At the HSE06 level, Cs3PtH in #221 shows a calculated E_gap of 1.88 eV.
At the HSE06 level, TlBa2NbO6 in #148 shows a calculated E_gap of 3.71 eV.
According to PBE, CsAcBr4 in P4/nbm has a calculated E_gap of 3.36 eV.
According to HSE06, defect chalcopyrite magnesium gallium selenide has a calculated E_gap of 2.88 eV. When it is measured, the band gap is 2.96 eV (defect chalcopyrite-like, tetragonal, powder, 300 K, UV-Vis-NIR diffuse reflectance).
According to HSE06, RhGeSe in #14 has a calculated E_gap of 0.00 eV.
According to HSE06, La2LuScO6 in P21/c has a calculated E_gap of 6.14 eV.
According to r2SCAN, SrBC2Cl in Ama2 has a calculated E_gap of 0.40 eV.
According to r2SCAN, Li2TcO3 in #12 has a calculated E_gap of 1.36 eV.
According to HSE06, K2PdP2 in Cmcm has a calculated E_gap of 1.85 eV.
At the r2SCAN level, SrTi(BO3)2 in #148 shows a calculated E_gap of 3.48 eV.
At the r2SCAN level, alpha-cesium perrhenate in #141 shows a calculated E_gap of 4.82 eV.
According to r2SCAN, BaSiB2O6 in #14 has a calculated E_gap of 5.84 eV.